We ran r2SCAN meta-GGA on Ga5 In2 P7 (R3m) and found that its formation energy is -0.4 eV per atom.
When Rb2SnSe2O8 (R-3m) is calculated with r2SCAN meta-GGA, the calculated min. direct gap is 3.936 eV.
When Al1 Co6 Sn5 (Cmmm) (under biaxial strain of +1.2% in the (010) plane) is calculated with HSE06 hybrid DFT, the calculated band-gap energy is 0.0 eV.
We ran GGA-PBEsol on Zr2CuAsP (P3m1) (at 2.5 GPa) and found that its atomic volume is 16 Å3/atom.
When Ni7 Pd9 (I4/mmm) is calculated with GGA-PBEsol (remark: doubtful), the lowest zone-center optical phonon frequency (negative if imaginary) is 66.48 cm⁻¹.
When zircon-type LuVO4 (I41/amd) (+0.5% strain applied along the [110] axis) is calculated with SevenNet-0 (machine-learned potential), the atomic volume is 13 Å3/atom. In the lab, unstrained LuVO4 (I41/amd) shows a volume of 12.80 Å³/atom (298 K, diffraction).
We ran DD-RSH-CAM on C20Cl14N4 (P-1) (at 3 GPa) and found that its calculated min. direct gap is 2.999 eV.
When As1 Sc1 (P63/mmc) is calculated with PET-OMat-S (machine-learned potential), the Voigt–Reuss–Hill shear modulus is 54.06 GPa, the modulus of elasticity (Hill average) is 133.0 GPa, the elastic stiffness constant C11 is 132.3 GPa, the elastic stiffness constant C12 is 47.54 GPa, the elastic stiffness constant C13 is 48.67 GPa and the elastic stiffness constant C33 is 194.8 GPa.
We ran r2SCAN meta-GGA on La2 P1 (I4/mmm) (under biaxial strain of -2.25% in the (001) plane) and found that its density of states within about 0.2 eV of the Fermi energy is 1.157 states/eV per atom, its E(ε) − E(0) is 11.52 meV/atom and its average in-plane stress (tensile positive) is -3.086 GPa.
We ran SCAN+rVV10 on β-PbO2 (P42/mnm) (+2% biaxial strain in the (001) plane) and found that its E(ε) − E(0) is 4.909 meV/atom and its average in-plane stress (tensile positive) is 3.154 GPa.
We ran r2SCAN meta-GGA on Ga2PAs (Cm) (+1% biaxial strain in the (010) plane) and found that its E(ε) − E(0) is 2.361 meV/atom and its average in-plane stress (tensile positive) is 1.740 GPa.
When Ca1 Ga2 Te4 (P-42m) is calculated with MS2 (remark: doubtful: it includes the strain energy of another functional's geometry), the formation energy is -0.6 eV per atom.
When Au1 Mg3 Rh4 (I41/amd) (at 2.5 GPa) is calculated with DFT-LDA, the density of states within about 0.4 eV of the Fermi energy is 0.857 states/eV per atom.
When La4PdPtN4 (Cmmm) is calculated with HSE06 hybrid DFT, the calculated band-gap energy is 0.4 eV.
When W2CoPtSi2 (R-3m) is calculated with HSE06 hybrid DFT, the density of states within about 0.2 eV of the Fermi energy is 0.524 states/eV per atom.
We ran HISS on Ti5Al2C3 MAX phase (-1% strain applied along the [11-20] axis) and found that its atomic volume is 13 Å3/atom.
When In5AlP5Bi (P3m1) is calculated with vdW-DF-C09, the calculated band-gap energy is 0.0 eV.
We ran r2SCAN meta-GGA on Co2 Mo1 Nb1 Ru2 (Cm) (under biaxial strain of -1.5% in the (001) plane) and found that its atomic volume is 13 Å3/atom.
When Ag1 Hf1 Pd1 (I4mm) (+1% strain applied along the [110] axis) is calculated with r²SCAN+rVV10, the density of states within about 0.2 eV of the Fermi energy is 0.339 states/eV per atom and the average Fermi velocity is 5.706 10⁵ m/s.
We ran r²SCAN+rVV10+SOC on ordered Cd0.25Hg0.5Zn0.25Te (P-4m2) and found that its atomic volume is 33 Å3/atom.
We ran WC on CoCu (Pm-3m) and found that its density of states within about 0.2 eV of the Fermi energy is 0.870 states/eV per atom, its average Fermi velocity is 3.285 10⁵ m/s, its spin polarization around the Fermi energy is -66.98 % and its highest spin moment of any atom is 1.446 Bohr magnetons.
We ran SCAN on CaYPd4Si2P2 (P4mm) (+3% uniaxial strain along [110]) and found that its reflectance at 589 nm is 45.06 %, its 589 nm refractive index is 2.466, its 193 nm refractive index is 1.906 and its k (193 nm) is 1.637.
We ran DD-r²SCANH on Li1 O8 Sb3 (P21/c) and found that its calculated min. direct gap is 4.297 eV.
We ran HSE06+D3 on Br1 O1 Y1 (P4/nmm) (keeping the SbOBr lattice) and found that its calculated band-gap energy is 5.9 eV.